Computed values

When trigonal ordered In0.75Ga1.25NAs (P3m1, #156) (-0.75% strain applied along the [1-100] axis) is calculated with GGA-PBE, the lattice constant a is 3.734 Å, the lattice constant c is 25.17 Å, the density is 5.702 g/cm³, the mean distance to the nearest neighbour is 2.228 Å, the shortest distance from In to its first shell of neighbours is 2.169 Å and the longest distance from In to its first shell of neighbours is 2.618 Å.
We ran GGA-PBE on orthorhombic titanium monosilicide (Cmmm, #65) ((001) biaxial strain, ε = +1.5%) and found that its lattice constant a is 3.698 Å, its lattice constant b is 4.291 Å, its lattice constant c is 3.756 Å, its density is 4.233 g/cm³, its mean distance to the nearest neighbour is 2.635 Å and its shortest distance from Ti to its first shell of neighbours is 2.635 Å. In the lab, unstrained TiSi (Pnma) shows a density of 4.21 g/cm³ (X-ray).
We ran GGA-PBE on trigonal lanthanum oxyselenide (P-3m1, #164) ((0001) biaxial strain, ε = -3%) and found that its lattice constant a is 3.975 Å, its lattice constant c is 7.363 Å, its density is 6.407 g/cm³, its mean distance to the nearest neighbour is 2.533 Å, its shortest distance from La to its first shell of neighbours is 2.387 Å and its longest distance from La to its first shell of neighbours is 2.481 Å. Measurements on unstrained La2O2Se (hexagonal La2O3 type, P-3m1) find a = 4.07, c = 7.124 Å.
We ran GGA-PBEsol on trigonal AgCuAl2 (P3m1, #156) and found that its lattice constant a is 2.852 Å, its lattice constant c is 8.505 Å, its density is 6.246 g/cm³ and its mean distance to the nearest neighbour is 2.625 Å.
We ran GGA-PBEsol on rhombohedral B5P3As2 (R3m, #160) (-3% strain applied along the [0001] axis) and found that its lattice constant a is 3.282 Å, its lattice constant c is 38.86 Å, its density is 4.080 g/cm³, its mean distance to the nearest neighbour is 1.947 Å, its shortest distance from P to its first shell of neighbours is 1.907 Å and its longest distance from P to its first shell of neighbours is 1.987 Å.
When tetragonal ordered Ba0.5Sr0.5ZrO3 (P4/mmm, #123) is calculated with r2SCAN meta-GGA, the lattice constant a is 4.178 Å, the lattice constant c is 8.356 Å, the density is 5.731 g/cm³ and the mean distance to the nearest neighbour is 2.253 Å.
When Ni3Sb (Pmmn) (-2% uniaxial strain along [001]) is calculated with GGA-PBE, the lattice constant a is 4.300 Å, the lattice constant b is 5.393 Å, the lattice constant c is 4.454 Å, the density is 9.578 g/cm³, the mean distance to the nearest neighbour is 2.565 Å and the shortest distance from Ni to its first shell of neighbours is 2.559 Å. Experimentally, Ni3Sb (Pmmn) has a = 4.301, b = 5.35, c = 4.526 Å (diffraction, on the paper's own axes).
When rhombohedral Pr2Mn6Fe11B3 (R-3m, #166) is calculated with GGA-PBE, the lattice constant a is 8.848 Å and the lattice constant c is 12.38 Å.
We ran GGA-PBEsol on monoclinic ordered Sc0.5In0.5N (C2/m, #12) ((001) biaxial strain, ε = -2.25%) and found that its lattice constant a is 10.45 Å, its lattice constant b is 3.160 Å, its lattice constant c is 5.661 Å, its density is 6.745 g/cm³, its mean distance to the nearest neighbour is 2.214 Å and its shortest distance from Sc to its first shell of neighbours is 2.182 Å.
We ran GGA-PBE on monoclinic Zn2HfSnN4 (Pc, #7) (-0.75% strain applied along the [010] axis) and found that its lattice constant a is 5.503 Å, its lattice constant b is 6.739 Å, its lattice constant c is 5.949 Å, its density is 7.285 g/cm³, its mean distance to the nearest neighbour is 2.066 Å and its shortest distance from N to its first shell of neighbours is 2.055 Å.
When cubic ordered CsCd0.5Hg0.5F3 (Fm-3m, #225) is calculated with GGA-PBE, the lattice constant a is 9.234 Å, the density is 5.844 g/cm³ and the mean distance to the nearest neighbour is 2.476 Å.
When tetragonal NaInTe2 (I4/mcm, #140) is calculated with GGA-PBEsol, the lattice constant a is 8.219 Å, the lattice constant c is 7.124 Å, the density is 5.425 g/cm³ and the mean distance to the nearest neighbour is 2.987 Å. When NaInTe2 (I4/mcm) is measured, a = 8.33 Å.
We ran PBE+U on orthorhombic SrEuSn3 (Pnna, #52) and found that its lattice constant a is 16.04 Å, its lattice constant b is 6.591 Å and its lattice constant c is 6.577 Å.
When orthorhombic B2NAs (Pmm2, #25) is calculated with rev-vdW-DF2, the lattice constant a is 2.911 Å, the lattice constant c is 5.214 Å, the density is 3.384 g/cm³ and the mean distance to the nearest neighbour is 1.589 Å.
When orthorhombic Hf4CN3 (Cmmm, #65) ((100) biaxial strain, ε = +1%) is calculated with r2SCAN meta-GGA, the lattice constant a is 6.397 Å, the lattice constant b is 9.176 Å, the lattice constant c is 3.242 Å, the density is 13.40 g/cm³, the mean distance to the nearest neighbour is 2.269 Å and the shortest distance from Hf to its first shell of neighbours is 2.261 Å.
When rhombohedral PbSiCTe (R3m, #160) (at 2 gigapascals) is calculated with r2SCAN meta-GGA, the lattice constant a is 3.781 Å, the lattice constant c is 24.63 Å, the density is 6.124 g/cm³ and the mean distance to the nearest neighbour is 2.121 Å.